DFT results

compound & symmetry & case & method & remark & result & measured \\
\hline
magnesium cadmium mercury sulfide MgCd$_{2}$HgS$_{4}$ & No. 8 & - & r2SCAN & - & electron effective mass m* 0.17 m₀ & - \\
ordered Ta$_{0.5}$Nb$_{0.5}$O$_{2}$ & No. 47 & under uniaxial strain of +1.2% in the [010] direction & r2SCAN & doubtful & E(ε) − E(0) 2.269 meV per atom & - \\
Na$_{2}$Ti$_{2}$Sb$_{2}$O & No. 139 & (110) biaxial strain, ε = +3.6% & PBE & - & strain component in the direction normal to (110) -2.647 % & - \\
Pb2FeNbO6 & P4/mmm & -2.4% biaxial strain in the (001) plane & CHGNet 0.3.0 (machine-learned potential) & not the ground state & E(ε) − E(0) 15.45 meV per atom; avg. in-plane stress (+ = tension) -8.296 GPa & - \\
cobalt iridium silicide Co$_{3}$IrSi$_{4}$ & No. 146 & - & GFN1-xTB (tight binding) & - & single-crystal elastic constant C44 66.47 GPa; Poisson's ratio (Hill) 0.338; longitudinal sound speed in the polycrystalline material 5.604 km s⁻¹; aggregate shear-wave velocity V$_{S}$ 2.770 km s⁻¹; Debye temperature from elastic constants 400.3 K & - \\
lithium copper antimonide Li$_{2}$CuSb & No. 216 & (001) biaxial strain, ε = +1% & revPBE & - & E(ε) − E(0) 0.555 meV per atom; avg. in-plane stress (+ = tension) 0.581 GPa & - \\
tantalum oxide Ta$_{2}$O$_{5}$ & No. 65 & (100) biaxial strain, ε = -2% & PBE & doubtful & electron effective mass m* 0.40 m₀ & - \\
Zn$_{6}$Bi$_{3}$BrCl$_{2}$ & No. 157 & - & PBE+D3(BJ) & - & mean atomic volume 29.2 A^3/atom & - \\
intermetallic Ni$_{3}$Pd$_{3}$Al$_{2}$ & No. 160 & at 20 gigapascals & optB88-vdW & - & average DOS within approximately ±0.2 eV of the Fermi level 0.512 states/eV per atom & - \\
SrSbSe$_{2}$F & No. 129 & (001) biaxial strain, ε = +2.4% & HSE06 & doubtful: the step to a band edge, which was taken from another method's bands, may not hold here & calculated bandgap 0.18 eV & - \\
wurtzite AlAs & No. 186 & - & PBE & - & mean atomic volume 23.6 A^3/atom & AlAs (F-43m): volume 22.67 Å³/atom (diffraction) \\
barium scandium tantalum oxide Ba$_{2}$ScTaO$_{6}$ & No. 123 & - & LDA & - & mean atomic volume 13.6 A^3/atom & - \\
hexagonal WSi2 & P6222 & -1% biaxial strain in the (11-20) plane & HSE06 & - & calculated smallest direct gap 1.128 eV & - \\
Ge$_{2}$SbGaTe$_{5}$ & No. 156 & (0001) biaxial strain, ε = -0.75% & rev-vdW-DF2 & - & mean atomic volume 28.2 A^3/atom & - \\
HfPbSi$_{2}$O$_{8}$ & No. 47 & at 7.5 gigapascals & PET-OMAD-S (machine-learned potential) & - & mean atomic volume 10.4 A^3/atom & - \\
ordered W$_{0.5}$Mo$_{0.5}$S$_{2}$ & No. 164 & +1% (0001) biaxial strain, out-of-plane dimension fixed & PBE+D3(BJ) & - & E(ε) − E(0) 3.144 meV per atom; avg. in-plane stress (+ = tension) 2.841 GPa & - \\
GaAlAsSb & No. 156 & under uniaxial strain of +1.6% in the [0001] direction, other dimensions fixed & PBE & - & lowest optical-branch frequency at the BZ center (negative for an imaginary mode) 54.50 1/cm & - \\
PbSi$_{7}$C$_{8}$ & No. 156 & - & PBE & doubtful: the gap is so narrow that the bands may be inverted & hole eff. mass (directional harmonic avg.) 0.632 m₀ & - \\
yttrium gallium aluminum nitride YGaAlN$_{3}$ & No. 44 & (001) biaxial strain, ε = +2.4% & HSE06@PBE & - & calculated smallest direct gap 2.440 eV & - \\
Nb$_{2}$CN & No. 74 & - & PBE & - & average DOS within approximately ±0.4 eV of the Fermi level 0.364 states/eV per atom & - \\
zinc manganese telluride ZnMnTe$_{2}$ & No. 47 & +2.25% (010) biaxial strain, out-of-plane dimension fixed & LDA & - & magnetic moment 0.00 μB per atom & - \\
In$_{4}$GaP$_{3}$Sb$_{2}$ & No. 160 & - & PBEsol & - & a 4.271 Å; c-axis lattice parameter 52.87 Å; density ρ 5.162 g/cm^3; mean nearest-neighbor separation 2.576 Å; shortest Sb–X distance (X in the first shell) 2.644 Å; maximum first-shell bond length around antimony 2.811 Å & - \\
lead zirconium titanium oxide Pb$_{2}$ZrTiO$_{6}$ & No. 25 & under uniaxial strain of -1.5% in the [010] direction & PBEsol & - & maximum first-shell bond length around zirconium 2.349 Å; mean strain normal to the load axis 0.657 % & - \\
Ba2SrZr2SnO9 & P3m1 & +1% biaxial strain in the (0001) plane & MACE-MPA-0 (machine-learned potential) & - & mean atomic volume 15.1 A^3/atom & - \\